MgPdAg6 (Fmmm); DFT-PBEsol; density of states within about 0.4 eV of the Fermi energy: 0.321 states/eV per atom
CsRbNa2S2 (P4mm), neutral Na vacancy, 48-atom cell; DD-r2SCANH (remark: doubtful); total spin moment per cell: 1 μ_B
cubic ZnO2; MACE-MPA-0 (machine-learned potential); bulk modulus B_0: 139 GPa; vs experimental value: ZnO2 (Pa-3): bulk modulus = 174 GPa (nanostructure, compression to 36 GPa at room temperature)
Sr3Cu2Fe2As4 (P-3m1), neutral Sr vacancy (next to 6 As, 3 Cu and 3 Fe), 33-atom cell; r2SCAN+rVV10; density of states within about 0.4 eV of the Fermi energy: 0.351 states/eV per atom; spin polarization near E_F: -15.09 %; total spin moment per cell: 20.38 μ_B; maximum local spin moment: 3.215 μ_B
MgPb2S2Se (I4/mmm), Pb_{i}^0 defect, 30-site supercell, all Δμ = 0 relative to the elemental phases; DFT-PBEsol; defect formation enthalpy ΔH_f: 2.55 eV
Ca4GeS5 (I4), (1 0 0) surface, film 4.4 angstroms in thickness; DFT-PBEsol; ionization energy: 4.27 eV
FrZnBi (P-6m2), (11-20) surface, film 7.0 angstroms in thickness; optPBE-vdW; ionization energy: 3.61 eV
HfSeTe (Cm), sheet, 1 layer; vdW-DF-cx; E_vac − E_CBM: 4.88 eV
SrBi2Al2O7 (R32), Si_{Bi} defect, substitution level 1/8; DFT-PBEsol; substitutional energy: -2.39 eV
V4C3Si (P63/mmc); DFT-PBEsol; density of states within about 0.4 eV of the Fermi energy: 0.618 states/eV per atom; arithmetic mean of the Voigt and Reuss shear moduli: 157.9 GPa; Young's modulus (Voigt–Reuss–Hill average): 393.1 GPa; C11: 446.3 GPa; C12: 164.4 GPa; C13: 166.4 GPa
PtCo3Al4 (Im-3m); DFT-HSE06; computed band gap E_g: 0.00 eV
Pt3Ni4 (R-3m); MEAM (force field); arithmetic mean of the Voigt and Reuss shear moduli: 74.11 GPa; Young's modulus (Voigt–Reuss–Hill average): 200.4 GPa; C11: 360.8 GPa; C12: 181.2 GPa; C13: 167.7 GPa; C33: 295.2 GPa
AgCu2PSe4 (I-42m), (1 0 0) surface, film 14.3 angstroms in thickness; MS0 (remark: doubtful: it includes the strain energy of another functional's geometry); surface energy γ: 0.36 J/m2
Sr2Pt3Sn (R-3m); DFT-PBEsol; density of states within about 0.4 eV of the Fermi energy: 0.454 states/eV per atom
Cu2CdGeSSe3 (P1), Hg_{Cd} defect, substitution level 1/5; DFT-PBEsol; computed HOMO-LUMO gap: 0.000 eV
BaSrBiCl (Cm); HISS; computed band gap E_g: 1.60 eV
CaCuO2 (P4/mmm); r2SCAN+rVV10; density of states within about 0.4 eV of the Fermi energy: 0.176 states/eV per atom
Si3C2Ge (Pmn21), (1 0 0) surface, film 4.7 angstroms in thickness; DFT (LDA); density of states within about 0.2 eV of the Fermi energy: 0.361 states/eV per atom
CrB-type ScSi, Hf_{Sc} defect, substitution level 1/14; DFT-r2SCAN; substitutional energy: 0.15 eV
CaGe2O5 (Pbam), Ga_{Ge} defect (5-fold site), substitution level 1/8; PBE0; computed HOMO-LUMO gap: 2.758 eV; total spin moment per cell: 1 μ_B; maximum local spin moment: 0.460 μ_B
CdZnS2 (P-4m2), (1 0 0) surface, film 9.8 angstroms in thickness; DFT-HSE06; E_vac − E_CBM: 3.73 eV
LaNiO6At (P312), neutral H interstitial, 27-atom cell; DFT-r2SCAN; maximum host-atom displacement Δr_max: 0.038 Å
AuCu5Sn6 (R-3); DFT-r2SCAN; density of states within about 0.4 eV of the Fermi energy: 0.316 states/eV per atom
Fe3Ir (P4/mmm); DFT-r2SCAN; a-axis lattice constant: 4.170 Å; lattice constant c: 2.930 Å